WMoO6 (P4/mmm), at 6 GPa by DFT (r2SCAN) → lattice constant a 3.764 Å, lattice constant c 7.527 Å, density 5.852 g/cm³, mean distance to the nearest neighbour 1.881 Å, shortest distance from W to its first shell of neighbours 1.882 Å, longest distance from W to its first shell of neighbours 1.884 Å
NbFeO4 (F222) by DFT (PBEsol) → lattice constant a 5.416 Å, lattice constant b 5.418 Å, lattice constant c 9.911 Å, density 4.859 g/cm³, mean distance to the nearest neighbour 1.963 Å
TaMo2ReS8 (Pmm2) by r2SCAN+D3(BJ) → lattice constant a 3.182 Å, lattice constant b 12.36 Å, lattice constant c 5.512 Å, density 6.247 g/cm³, mean distance to the nearest neighbour 2.400 Å, shortest distance from S to its first shell of neighbours 2.391 Å
Sn2Ni3Ag2 (C2/m), +0.75% axial strain in the [010] direction by DFT (PBE) → lattice constant a 11.94 Å, lattice constant b 4.087 Å, lattice constant c 5.399 Å, density 8.445 g/cm³, mean distance to the nearest neighbour 2.594 Å, shortest distance from Ag to its first shell of neighbours 2.654 Å
TaNb2CN2 (C2), +3.6% biaxial strain in the (100) plane by DFT-LDA → lattice constant a 6.277 Å, lattice constant b 5.288 Å, lattice constant c 4.242 Å, density 10.06 g/cm³, mean distance to the nearest neighbour 2.187 Å, shortest distance from N to its first shell of neighbours 2.181 Å
Nb2Ti2HfN5 (R3m), -1% axial strain in the [0001] direction by DFT (PBE) → lattice constant a 3.100 Å, lattice constant c 37.73 Å, density 8.410 g/cm³, mean distance to the nearest neighbour 2.180 Å, shortest distance from Nb to its first shell of neighbours 2.200 Å, longest distance from Nb to its first shell of neighbours 2.221 Å
GeSi4 (R3m) by DFT (PBEsol) → lattice constant a 3.872 Å, lattice constant c 47.40 Å, density 2.994 g/cm³, mean distance to the nearest neighbour 2.359 Å
NbK3O8 (I-42m) by DFT (PBE) → lattice constant a 6.899 Å, lattice constant c 8.067 Å, density 2.925 g/cm³, mean distance to the nearest neighbour 1.859 Å; vs experiment: a = 6.803 Å (powder X-ray diffraction)
SrCaMg4 (P63mc) by DFT (PBEsol) → lattice constant a 6.309 Å, lattice constant c 10.10 Å, density 2.146 g/cm³, mean distance to the nearest neighbour 3.286 Å, shortest distance from Mg to its first shell of neighbours 3.117 Å, longest distance from Mg to its first shell of neighbours 3.192 Å
W4Nb (R-3m) by DFT (PBE) → lattice constant a 4.528 Å, lattice constant c 13.87 Å, density 16.76 g/cm³, mean distance to the nearest neighbour 2.762 Å
Ni13Dy4C4 (Cmmm) by DFT (PBE) → lattice constant a 11.71 Å, lattice constant b 11.97 Å, lattice constant c 3.854 Å
GeSi4C5 (R3m) by DFT (PBE) → lattice constant a 3.126 Å, lattice constant c 38.41 Å, density 3.756 g/cm³, mean distance to the nearest neighbour 1.904 Å
PbO (Pmn21) by rev-vdW-DF2 → lattice constant a 3.528 Å, lattice constant b 6.056 Å, lattice constant c 3.571 Å, density 9.716 g/cm³, mean distance to the nearest neighbour 2.250 Å, shortest distance from Pb to its first shell of neighbours 2.250 Å; vs experiment: PbO (red, tetragonal (litharge), P4/nmm): density = 9.35 g/cm³ (303 K, X-ray)
SnPb4S3Te2 (I4mm), -1% axial strain in the [110] direction by DFT-LDA → lattice constant a 4.280 Å, lattice constant c 30.24 Å, density 7.788 g/cm³, mean distance to the nearest neighbour 2.879 Å, shortest distance from Pb to its first shell of neighbours 2.819 Å, longest distance from Pb to its first shell of neighbours 3.410 Å
CdAuLu6 (Pm-3), under 2 GPa pressure by DFT (PBE) → lattice constant a 5.846 Å, density 11.30 g/cm³, mean distance to the nearest neighbour 2.993 Å, shortest distance from Lu to its first shell of neighbours 2.901 Å, longest distance from Lu to its first shell of neighbours 3.580 Å, change in volume -3.391 %
MgCdZn3O5 (R3m) by DFT (PBE) → lattice constant a 3.320 Å, lattice constant c 41.24 Å, density 5.224 g/cm³, mean distance to the nearest neighbour 2.007 Å